Simulation summary

| Formula | Symmetry | Case | measured | Method | Result |
|---|---|---|---|---|---|
| Ba1 Cu1 O7 P2 | P-1, triclinic | - | - | HSE06 | lattice parameter a 5.231 Å; lattice parameter b 7.560 Å; unit-cell parameter c 7.610 Å |
| HfGeN2O | Cm | S substituting for N (next to 2 Ge and 1 Hf), 1 in 14 | - | PBEsol | lattice parameter a 11.39 Å; lattice parameter b 3.318 Å; unit-cell parameter c 5.376 Å; ⟨d<sub>NN</sub>⟩ (dopant site, 3-fold coordination) 2.380 Å; atomic volume change ΔΩ/Ω<sub>0</sub> 2.376 % |
| Ag1 C1 N1 O1 | R-3, rhombohedral | Fe<sub>Ag</sub>, 1 in 6 | - | HSE06 | lattice parameter a 16.62 Å; unit-cell parameter c 5.632 Å; ⟨d<sub>NN</sub>⟩ (dopant site, 2-fold coordination) 2.006 Å; atomic volume change ΔΩ/Ω<sub>0</sub> -3.058 % |
| Li3NbO4 | I-43m | Hf substituting for Nb, 1 in 4 | - | r2SCAN | lattice parameter a 8.434 Å; ⟨d<sub>NN</sub>⟩ (dopant site, 3-fold coordination) 1.994 Å; atomic volume change ΔΩ/Ω<sub>0</sub> 1.361 % |
| Pb2 Se5 Sn8 Te5 | P1, triclinic | Sb<sub>Te</sub> (site 2 of 5), 1 in 10 | - | PBEsol | lattice parameter a 4.377 Å; lattice parameter b 8.600 Å; unit-cell parameter c 15.62 Å; ⟨d<sub>NN</sub>⟩ (dopant site, 6-fold coordination) 3.021 Å; atomic volume change ΔΩ/Ω<sub>0</sub> -0.868 % |
| FeAl5 | P21/m | - | - | r2SCAN | lattice parameter a 3.060 Å; lattice parameter b 8.275 Å; unit-cell parameter c 6.976 Å |
| Sc2As | P-62m | - | - | r2SCAN | lattice parameter a 7.328 Å; unit-cell parameter c 3.869 Å; crystallographic density D<sub>x</sub> 4.563 g cm⁻³; mean nearest-neighbor separation 2.795 Å; shortest interatomic distance 2.719 Å |
| Be2 Se1 Te5 Zn4 | Cm, monoclinic | - | - | r2SCAN | lattice parameter a 15.50 Å; lattice parameter b 4.150 Å; unit-cell parameter c 9.930 Å |
| Ag5 O6 Pb2 | P-31m, trigonal | - | a = 5.941, c = 6.435 Å (diffraction) | r2SCAN | lattice parameter a 5.945 Å; unit-cell parameter c 6.468 Å |
| Nb8 Ru1 | - | (101) film, about 9 Å thick ({310} on the underlying cubic axes) | - | PBEsol | lattice parameter a 9.711 Å; lattice parameter b 10.24 Å; mean nearest-neighbor separation 2.641 Å; thickness d from the bottommost to the topmost atom 7.878 Å |
| TiMo3Se7Te | P1 | - | - | r2SCAN+rVV10 | lattice parameter a 3.367 Å; lattice parameter b 5.866 Å; unit-cell parameter c 13.53 Å |
| Ru3 V2 Zn1 | P4/mmm, tetragonal | Au<sub>Ru</sub> (next to 6 Ru and 8 V), 1 in 12 | - | r2SCAN | lattice parameter a 3.014 Å; unit-cell parameter c 8.941 Å; ⟨d<sub>NN</sub>⟩ (dopant site, 14-fold coordination) 2.806 Å; atomic volume change ΔΩ/Ω<sub>0</sub> 1.252 % |
| In4AlP2Sb3 | Cm | - | - | HSE06 | lattice parameter a 22.83 Å; lattice parameter b 4.365 Å; unit-cell parameter c 6.193 Å; crystallographic density D<sub>x</sub> 5.104 g cm⁻³; mean nearest-neighbor separation 2.594 Å; lattice angle β of the conventional cell 105.7 ° |
| stannite Cu<sub>2</sub>CdGeSe<sub>4</sub> | I-42m, tetragonal | - | a = 5.747, c = 11.051 Å (powder X-ray diffraction) | r2SCAN | lattice parameter a 5.774 Å; unit-cell parameter c 11.08 Å |
| A15 Mo3Pt | Pm-3n | W substituting for Mo, 1 in 24 | - | r2SCAN | lattice parameter a 4.986 Å; ⟨d<sub>NN</sub>⟩ (dopant site, 14-fold coordination) 2.899 Å; atomic volume change ΔΩ/Ω<sub>0</sub> 0.058 % |
| Au1 Ca1 Si3 Sr1 | Fmmm, orthorhombic | As<sub>Si</sub> (site 1 of 2), 1 in 12 | - | r2SCAN | lattice parameter a 8.315 Å; lattice parameter b 9.076 Å; unit-cell parameter c 14.34 Å; ⟨d<sub>NN</sub>⟩ (dopant site, 3-fold coordination) 2.466 Å; atomic volume change ΔΩ/Ω<sub>0</sub> 0.409 % |
| Nb2 Si6 Ti1 | C222, orthorhombic | - | - | r2SCAN | lattice parameter a 4.759 Å; lattice parameter b 8.280 Å; unit-cell parameter c 6.567 Å |
| TiSn3S2Se6 | P3m1 | - | - | r2SCAN+D3(BJ) | lattice parameter a 3.725 Å; unit-cell parameter c 24.39 Å |
| Bi2 Ca1 O6 Zr1 | R3, rhombohedral | Cd<sub>Bi</sub> (site 2 of 2), 1 in 8 | - | r2SCAN | lattice parameter a 5.859 Å; unit-cell parameter c 14.93 Å; ⟨d<sub>NN</sub>⟩ (dopant site, 6-fold coordination) 2.392 Å; atomic volume change ΔΩ/Ω<sub>0</sub> -2.101 % |
| La1 P2 | Cc, monoclinic | Ba<sub>La</sub> (site 3 of 4), 1 in 8 | - | r2SCAN | lattice parameter a 12.70 Å; lattice parameter b 14.09 Å; unit-cell parameter c 8.939 Å; ⟨d<sub>NN</sub>⟩ (dopant site, 10-fold coordination) 3.234 Å; atomic volume change ΔΩ/Ω<sub>0</sub> 2.343 % |
| Al4 B3 Ga1 P8 | Cm, monoclinic | Si<sub>P</sub> (site 6 of 6), 12.5% Si | - | r2SCAN | lattice parameter a 12.73 Å; lattice parameter b 7.241 Å; unit-cell parameter c 6.257 Å; ⟨d<sub>NN</sub>⟩ (dopant site, 4-fold coordination) 2.240 Å; atomic volume change ΔΩ/Ω<sub>0</sub> 0.428 % |
| A15 Nb<sub>3</sub>Ir | - | Al<sub>Ir</sub>, 1 in 8 | - | r2SCAN | lattice parameter a 5.151 Å; ⟨d<sub>NN</sub>⟩ (dopant site, 12-fold coordination) 2.876 Å; atomic volume change ΔΩ/Ω<sub>0</sub> 0.054 % |
| B1 Mg3 N3 | P4/mmm, tetragonal | Sr<sub>Mg</sub> (4-fold site), 1 in 12 | - | r2SCAN | lattice parameter a 3.180 Å; unit-cell parameter c 7.874 Å; ⟨d<sub>NN</sub>⟩ (dopant site, 4-fold coordination) 2.403 Å; atomic volume change ΔΩ/Ω<sub>0</sub> 7.170 % |
| perovskite LaInO<sub>3</sub> | - | Hf<sub>In</sub>, 1 in 8 | - | r2SCAN | lattice parameter a 5.972 Å; lattice parameter b 8.284 Å; unit-cell parameter c 5.754 Å; ⟨d<sub>NN</sub>⟩ (dopant site, 6-fold coordination) 2.093 Å; atomic volume change ΔΩ/Ω<sub>0</sub> 1.108 % |
| Au3 Ba1 Si1 | C2/m, monoclinic | - | - | r2SCAN | lattice parameter a 9.233 Å; lattice parameter b 9.233 Å; unit-cell parameter c 5.340 Å |
| AgCl | R3m | - | AgCl (Fm-3m): density = 5.56 g/cm³ (single crystal, 293 K) | PBEsol | lattice parameter a 4.178 Å; unit-cell parameter c 40.47 Å; crystallographic density D<sub>x</sub> 4.668 g cm⁻³; mean nearest-neighbor separation 2.546 Å; shortest interatomic distance 2.545 Å |
| LaAl3Ge2 | P63/mmc | Zn substituting for Al (7-fold site), 1 in 18 | - | r2SCAN | lattice parameter a 4.546 Å; unit-cell parameter c 13.41 Å; ⟨d<sub>NN</sub>⟩ (dopant site, 7-fold coordination) 2.723 Å; atomic volume change ΔΩ/Ω<sub>0</sub> -0.410 % |
| Ca5 Pd2 | C2/c, monoclinic | - | a = 16.694, b = 6.708, c = 7.704 Å (cell quoted from ICSD 619503, on the paper's own axes) | r2SCAN | lattice parameter a 16.50 Å; lattice parameter b 6.694 Å; unit-cell parameter c 7.683 Å; crystallographic density D<sub>x</sub> 3.261 g cm⁻³; mean nearest-neighbor separation 2.941 Å; lattice angle β of the conventional cell 97.28 ° |
| Sr3HfGe2O9 | P-3m1 | P substituting for O (next to 1 Ge and 1 Hf), 1 in 27 | - | HSE06 | lattice parameter a 5.622 Å; unit-cell parameter c 6.919 Å; ⟨d<sub>NN</sub>⟩ (dopant site, 2-fold coordination) 2.331 Å; atomic volume change ΔΩ/Ω<sub>0</sub> 5.867 % |
| Hf2 Nb1 S10 Zr2 | P3m1, trigonal | - | - | r2SCAN+D3(BJ) | lattice parameter a 3.598 Å; unit-cell parameter c 29.29 Å |
| zinc-blende InAs | F-43m | Zr substituting for In, 1 in 27 | - | r2SCAN | lattice parameter a 6.120 Å; ⟨d<sub>NN</sub>⟩ (dopant site, 4-fold coordination) 2.625 Å; atomic volume change ΔΩ/Ω<sub>0</sub> 0.586 % |
| Pt3 Sn2 | Cmcm, orthorhombic | In<sub>Sn</sub> (7-fold site), 1 in 12 | - | r2SCAN | lattice parameter a 3.835 Å; lattice parameter b 12.58 Å; unit-cell parameter c 7.834 Å; ⟨d<sub>NN</sub>⟩ (dopant site, 7-fold coordination) 2.730 Å; atomic volume change ΔΩ/Ω<sub>0</sub> -0.046 % |